SrCu2O2 (space group I41/amd) by r2SCAN+D4 → volume 14.4 Å³/atom
Lu2RhNi (space group P4/mmm, no. 123) by PET-OMat-S (machine-learned potential) → volume 18.4 Å³/atom
In3AlTe6 (space group Cm, no. 8) by r2SCAN+D4 → energy of formation -0.41 eV/atom
lithium niobate-type magnesium metatitanate, +2% biaxial strain in the (10-10) plane, other dimensions held by r2SCAN meta-GGA → energy relative to the unstrained cell 9.646 meV/atom, mean in-plane stress, positive in tension 7.187 GPa
Ca2ZnNSb (space group P4/mmm, no. 123) by SCAN → density of states within about 0.2 eV of the Fermi level 0.104 states/eV per atom
Mg2ZnS2Se (space group Cmc21, no. 36) by r2SCAN meta-GGA → mean electronic relative permittivity 4.441, long-wavelength refractive index (mean over directions) 2.107
BWO (space group Aea2, no. 41), -2.25% uniaxial strain along [010] by r2SCAN+SOC → volume 13.8 Å³/atom; vs expt.: unstrained Bi2WO6 (Pca21): volume = 13.55 Å³/atom (diffraction)
MgZn2F6 (space group P-31m) by DFT (PBEsol) → energy of formation -2.68 eV/atom
RbAg2AuS2 (space group C2/m, no. 12), -1.6% biaxial strain in the (010) plane by DFT-LDA → calculated band gap 1.48 eV
InAlP2 (space group R3m, no. 160), +2% biaxial strain in the (11-20) plane by r2SCAN meta-GGA → strain normal to the (11-20) plane -1.198 %
YPd2Sn (space group Fm-3m), at 5 GPa by DFT (PBEsol) (remark: without LO-TO splitting) → top optical phonon 186 cm-1
CaCdF4 (space group I41/amd, no. 141) by HSE06 hybrid DFT (remark: doubtful: it includes the strain energy of another functional's geometry) → energy of formation -3.20 eV/atom
ScNb2Mn3 (space group P4/mmm, no. 123), at 4 GPa by DFT (PBEsol) (remark: without LO-TO splitting) → top optical phonon 284 cm-1
Pd2AuZn3 (space group P4/mmm, no. 123), at 10 GPa by HSE06 hybrid DFT → volume 13.9 Å³/atom
IrNiCu2 (space group P4mm, no. 99) by revTPSS → energy of formation 0.08 eV/atom
AgInSn2 (space group P4/mmm, no. 123), +6.75% shear strain between [100] and [001] by HISS → calculated band gap 0.00 eV